DFT results

crystal & space group & case & expt. & functional & remark & result \\
\hline
TiSi$_{5}$C$_{6}$ & R3, #146 & - & - & RPA@r2SCAN & - & formation energy -0.23 eV/atom \\
α-V$_{2}$O$_{5}$ & - & +4.5% uniaxial strain parallel to [010] & unstrained V2O5 (Pmmn): volume = 12.65 Å³/atom (diffraction) & r2SCAN & - & volume 12.6 Å³/atom \\
Sr2AuSb & Fm-3m & - & - & LDA & - & Poisson's ratio (Hill average) 0.264; longitudinal speed of sound in a polycrystal 3.406 km/s; transverse speed of sound in a polycrystal 1.930 km/s; elastic Debye temperature 210.5 K \\
cesium lithium rhodium chloride (CsLi2RhCl6) & R-3, no. 148 & - & - & PBEsol & - & lowest optical phonon at the zone centre (negative if imaginary) 37.70 cm⁻¹; mean electronic relative permittivity 3.120; long-wavelength refractive index (mean over directions) 1.766; birefringence (extraordinary less ordinary index) -0.167 \\
Sc$_{2}$SbTe & R3m, #160 & - & - & PET-MAD-S 1.6 (machine-learned potential) & - & lowest optical phonon at the zone centre (negative if imaginary) 105.2 cm⁻¹ \\
W-Pd-In compound WPd$_{2}$In & P4/mmm, #123 & - & - & HSE06 & - & lowest optical phonon at the zone centre (negative if imaginary) 88.68 cm⁻¹ \\
Lu$_{7}$InO$_{12}$ (lutetium indium oxide) & Pm, #6 & - & - & PBEsol & - & formation energy -3.25 eV/atom \\
W$_{3}$TaN$_{4}$ (tungsten tantalum nitride) & Pm, #6 & - & - & r2SCAN & - & formation energy -0.29 eV/atom \\
Li$_{2}$Ca$_{2}$SbBi & P$\bar{6}$m2, #187 & - & - & SevenNet-l3i5 (machine-learned potential) & without LO-TO splitting & highest zone-center phonon frequency 333 cm-1 \\
Mo-Co-Al compound MoCo$_{2}$Al$_{3}$ & P4/mmm, #123 & - & - & PET-OMAD-S (machine-learned potential) & without LO-TO splitting & highest zone-center phonon frequency 402 cm-1 \\
chalcopyrite CuGaSe$_{2}$ & - & - & band gap = 1.68 eV (chalcopyrite) & rev-vdW-DF2 & doubtful: the gap is so narrow that the bands may be crossed or inverted & calculated smallest direct gap 0.131 eV \\
Cd$_{5}$STe$_{4}$ & R3m, #160 & -1.6% uniaxial strain parallel to [1$\bar{1}$00] & - & r2SCAN & - & volume 33.0 Å³/atom \\
Rb$_{2}$VMnF$_{6}$ (rubidium vanadium manganese fluoride) & Fm$\bar{3}$m, #225 & - & - & LAK & - & largest spin moment on one atom 4.601 μB \\
rhombohedral LiNbO$_{3}$ & R3c, #161 & +1.2% uniaxial strain parallel to [0001] & unstrained LiNbO3 (R3c): volume = 10.61 Å³/atom (293 K, diffraction) & r2SCAN & - & volume 10.6 Å³/atom \\
PuCl$_{3}$ (plutonium chloride) & P6$_{3}$/m, #176 & ε$_{biax}$ = +3% in the (0001) plane & - & PBEsol+SOC & doubtful & calculated band gap 0.00 eV \\
HgSb$_{2}$ (mercury antimonide) & I4$_{1}$22, #98 & - & - & HSE12s & - & volume 32.3 Å³/atom \\
Mg$_{2}$Ga$_{2}$Se$_{3}$Te$_{2}$ & P$\bar{3}$m1, #164 & - & - & PET-OMAD-S+D3(BJ) (machine-learned potential) & - & formation energy -0.74 eV/atom \\
PbCd$_{3}$SeS$_{3}$ & Cm, #8 & - & - & SevenNet-0+D3(BJ) (machine-learned potential) & - & bulk modulus 46 GPa \\
Os4Al3Si & P4/mmm & - & - & PET-OMat-S (machine-learned potential) & - & shear modulus (Hill average) 108.9 GPa; Young's modulus (Hill average) 283.6 GPa; elastic constant C11 364.6 GPa; elastic constant C12 183.4 GPa; elastic constant C13 179.4 GPa; elastic constant C33 340.1 GPa \\
Ta-W-Mo-Ru compound Ta$_{4}$WMoRu$_{2}$ & Amm2, #38 & - & - & PBEsol & - & phonon-limited resistivity at 300 K 12.4 μΩ cm \\
BeAg2TiS4 & I-42m & -3% uniaxial strain along [100], other dimensions held & - & HSE06 & - & calculated band gap 1.95 eV \\
Ca$_{2}$Ir$_{3}$Si (calcium iridium silicide) & R$\bar{3}$m, #166 & - & - & PBEsol & - & volume 16.9 Å³/atom \\
NaInRuH6 & P312 & - & - & optB88-vdW & - & volume 11.3 Å³/atom \\
RbTlS (rubidium thallium sulfide) & P3m1, #156 & - & - & PET-OMat-S (machine-learned potential) & - & volume 36.5 Å³/atom \\